Calculated properties

cubic sodium niobate
functional: GW (G0W0 from LDA)
calculated smallest direct gap: 3.653 eV
lab value: NaNbO3 (Pbcm): smallest direct gap = 4.45 eV (295 K, spectroscopic ellipsometry)

Cl$_3$KNa$_2$ [Immm, no. 71], +2% uniaxial strain along [100]
functional: AM05
volume: 26.4 Å³/atom

Ag$_{11}$CuSn$_4$ [Fmm2, no. 42]
functional: PET-OMAD-S (machine-learned potential)
formation energy: -0.03 eV/atom

MgO$_3$Zn$_2$ [C2/m, no. 12]
functional: PBE0@PBE
calculated band gap: 4.18 eV
lab value: MgO3Zn2 (alloy, P63mc): band gap = 3.99 eV (film, optical transmission)

CsGaS$_2$-mC16 [C2/c, no. 15], +2.4% biaxial strain in the (001) plane, other dimensions held
functional: PET-OMAD-S (machine-learned potential)
energy relative to the unstrained cell: 2.913 meV/atom
mean in-plane stress, positive in tension: 0.595 GPa

H$_2$O$_3$Si$_2$ [R-3, no. 148]
functional: rev-vdW-DF2
volume: 12.4 Å³/atom
lab value: volume = 12.80 Å³/atom (29 K, diffraction)

Cd$_4$HgSe$_5$ [I-4, no. 82]
functional: Stillinger-Weber (force field)
bulk modulus: 53 GPa

HfO$_6$RuSr$_2$ [C2/m, no. 12], +1.5% biaxial strain in the (001) plane
functional: MACE-MPA-0 (machine-learned potential)
volume: 13.5 Å³/atom

Cd$_2$SeTe [P-4m2, no. 115]
functional: HSEsol
calculated smallest direct gap: 1.265 eV

AlB$_5$N$_3$P$_3$ [Cm, no. 8], -2.4% biaxial strain in the (001) plane, other dimensions held
functional: PBE+D3(BJ)
remark: doubtful: the gap is so narrow that the bands may be crossed or inverted
calculated band gap: 0.12 eV

Fe$_2$Ni$_8$PdPt [Pm, no. 6], -4.5% uniaxial strain along [001]
functional: DFT-PBE
longest distance from Pt to its first shell of neighbours: 2.705 Å
mean transverse strain: 1.789 %

GeSbSe [Pnna], -0.75% biaxial strain in the (001) plane
functional: PBE+D3(BJ)
volume: 28.6 Å³/atom

germanium diselenide (GeSe$_2$), sheet
functional: DFT-PBEsol
electron affinity: 4.27 eV

O$_4$SbSc [Cmmm, no. 65], +3.6% shear strain between [001] and [010]
functional: DFT-PBE
energy relative to the unstrained cell: 3.596 meV/atom
shear stress: 2.604 GPa

1T-titanium ditelluride [P-3m1, no. 164]
functional: r²SCAN+rVV10
density of states within about 0.2 eV of the Fermi level: 0.394 states/eV per atom
mean Fermi velocity: 4.075 10⁵ m/s

WHfS3Te [P3m1], at 2 GPa
functional: r²SCAN+rVV10
density of states within about 0.2 eV of the Fermi level: 0.378 states/eV per atom